Simulation summary

BNi2Pd (#63) by optB88-vdW (remark: doubtful: it includes the strain energy of another functional's geometry) → enthalpy of formation -0.20 eV/atom
WP2 (C2/m), Ag substituting for W, 6.25% Ag by r2SCAN → a 8.521 Å, b-axis lattice constant 3.212 Å, unit-cell edge length c 7.484 Å, average distance from the dopant site to its 11 nearest neighbors 2.799 Å, atomic volume change ΔΩ/Ω_0 1.207 %
MoO5Sr2 (#12), Rb atom occupying a Sr lattice site (6-fold site), 1 out of 8 by HSE06 → theoretical widest band gap in the vicinity of the Fermi level 2.151 eV, theoretical energy separation between the highest filled and lowest empty states 1.829 eV, net μ_spin per cell 1 μ_B, largest local spin magnetic moment μ_spin 0.912 μ_B
Ni3PtSc4(11-20) surface (#166), thickness t = 6.7 Å by PBEsol → surface energy γ 1.48 J/m²
ordered PtSe1.5Te0.5 (#1), neutral Pt-on-Te antisite defect (site 2 of 2), 36-atom simulation cell, with respect to the elemental phases by HSE06+D3(BJ) (remark: doubtful: it includes the strain energy of another functional's geometry) → formation enthalpy 1.56 eV
alpha-ClNZr (#59), ultrathin sheet, 1L nanosheet by GW (G0W0@r2SCAN) → theoretical minimum direct energy gap 3.437 eV; vs expt.: bulk ClNZr (R-3m): smallest direct gap 3.4 eV (at an unstated temperature, by optical absorption)
NiSiTa(100) surface (#62), thickness t = 12.3 Å by HSE06 → density of states N(E) averaged over approximately E_F ± 0.2 eV 0.567 states/eV per atom
AlC4TiV2(010) surface (#12), thickness t = 5.9 Å by HSE06 → vacuum work function 4.18 eV
Bi2Sb4SeTe8 (#8), ultrathin sheet, 1L nanosheet by PBEsol+D3 (remark: doubtful) → IP 5.02 eV
CaGeMg (#129), Sb atom occupying a Ge lattice site, 1 out of 8 by r2SCAN → substitution energy E_sub -0.18 eV
Rh4RuV3 (#38), Ti atom occupying a vanadium lattice site (site 1 of 3), 1 out of 12 by r2SCAN → spin polarization near E_F 6.65 %, largest local spin magnetic moment μ_spin 1.152 μ_B
Pd3Ti2 (#12), In atom occupying a Ti lattice site, 1 out of 12 by r2SCAN+D3(BJ)-ATM → density of states N(E) averaged over approximately E_F ± 0.4 eV 0.706 states/eV per atom
AgCuIn2Bi2 (F222) by PBEsol → density of states N(E) averaged over approximately E_F ± 0.4 eV 0.372 states/eV per atom
OSc3Zr (#8), neutral O vacancy (next to 6 Sc), calculated in a cell of 30 atoms by HSEsol → density of states N(E) averaged over approximately E_F ± 0.4 eV 0.800 states/eV per atom
Te12Th7 (#174), neutral C interstitial, 38-atom supercell, Te-rich conditions by PET-MAD-S 1.6 (machine-learned potential) → formation enthalpy -0.22 eV
ordered SnS1.5Te0.5 (#1), As atom occupying a Te lattice site (site 1 of 2), 1 out of 4 by rVV10 → density of states N(E) averaged over approximately E_F ± 0.4 eV 0.212 states/eV per atom
AgIn3 (#221), neutral In vacancy (10-fold site), calculated in a cell of 24 atoms by PBEsol (remark: doubtful) → density of states N(E) averaged over approximately E_F ± 0.4 eV 0.390 states/eV per atom
In3Mg4Pt4Zn (#215) by HISS → density of states N(E) averaged over approximately E_F ± 0.4 eV 0.357 states/eV per atom
Al2As4BGa (#160), neutral As-on-Al antisite defect (site 2 of 2), 32-atom simulation cell, with respect to the elemental phases by PBEsol+D3 (remark: doubtful: it includes the strain energy of another functional's geometry) → formation enthalpy 2.04 eV
AsCsMn (#129), Li atom occupying a Mn lattice site, 1 out of 8 by LDA (remark: doubtful: it includes the strain energy of another functional's geometry) → substitution energy E_sub -0.60 eV
O6Ta3W (#146), Nb atom occupying a Ta lattice site (site 3 of 3), 1 out of 12 by vdW-DF-cx (remark: doubtful: it includes the strain energy of another functional's geometry) → substitution energy E_sub -0.17 eV
V2IrC (R3m), (11-20) surface, 8.5 Å film by r2SCAN → surface energy γ 3.27 J/m²
Fe4Ni4Pt5 (#2), neutral Ni-on-Pt antisite defect (next to 4 Fe and 8 Pt), 26-atom simulation cell, with respect to the elemental phases by PET-OMat-S (machine-learned potential) → formation enthalpy 0.05 eV
BiGeO5Sb (#8) by MACE-MPA-0+D3(BJ) (machine-learned potential) → transverse wave speed c_T in a polycrystalline solid 2.348 km/s, θ_D from the mean sound velocity 317.4 K
FeIr4 (#12), Zn atom occupying a Fe lattice site, 1 out of 6 by PBEsol → substitution energy E_sub 0.13 eV
FePt4 (I4/m) by PET-OMat-S (machine-learned potential) → enthalpy of formation -0.14 eV/atom
In4RhSc5 (#123) by PET-OMat-S (machine-learned potential) (remark: without LO-TO splitting) → maximum zone-center phonon frequency (no LO-TO splitting) 260 cm⁻¹
BiNO4 (#39), ultrathin sheet, 1L nanosheet by HSE06+D3 → theoretical minimum direct energy gap 4.508 eV
α-CuI2O6 by BLYP → largest local spin magnetic moment μ_spin 0.576 μ_B
Hf3Te8V (#166), ultrathin sheet, 1L nanosheet by r2SCAN+D3(BJ) (remark: doubtful) → enthalpy of formation -0.73 eV/atom
Pd3Ag13 (Amm2), Zn substituting for Ag (site 4 of 7), 1 in 26 by r2SCAN → substitution energy E_sub -0.05 eV
Al4Hf4Ir4Mn2NiPt (#121) by PBEsol → enthalpy of formation -0.78 eV/atom